Simulation summary

* Na2Cd [P63/mmc, hexagonal], (10-11)-oriented surface: r2SCAN+rVV10 specific surface energy 0.18 J/m²
* MgUHf22O24N16 [Pm, monoclinic], gap: own, wavelength: 589, thickness: 500: r2SCAN with independent particles and r2SCANh's gap, where absorption reaches 1 per μm (remark: 0.44 eV above the gap) photon energy at which the absorption coefficient reaches 1 μm⁻¹ 3.07 eV
* Sc2NiGe6 [C2/m, monoclinic]: BEEF-vdW total magnetic moment per atom 0.00 μB per atom
* BeGeN2 [Pna21, orthorhombic]: HSE06 calculated Eg^dir 5.03 eV, calculated electronic band gap Eg with SOC included 5.03 eV [observed: BeGeN2 (Pmc21): band gap 4.9 eV (powder, diffuse reflectance)]
* TiN: r2SCAN theoretical density 5.42 g/cm³, energy relative to the most stable decomposition products -66 meV atom⁻¹, E_coh 6.67 eV/atom, density of states at the Fermi level 0.41 per eV per atom [observed: density 5.25 g/cm³ (osbornite (halite group)), cohesive energy 305 kcal/mol]
* Mg4ZrN4 [P-1, triclinic]: HSE06 calculated Eg^dir 2.54 eV
* Zn2I3Br [Cmc21, orthorhombic], (010)-oriented surface: r2SCAN specific surface energy 0.02 J/m²
* beta-MoGe2, (001)-oriented surface, slab: large: RPBE RPBE-calculated carbon adsorption energy ΔE_C* 2.29 eV, RPBE-calculated oxygen adsorption energy ΔE_O* 0.72 eV, ΔE_C* − ΔE_O* (RPBE) 1.58 eV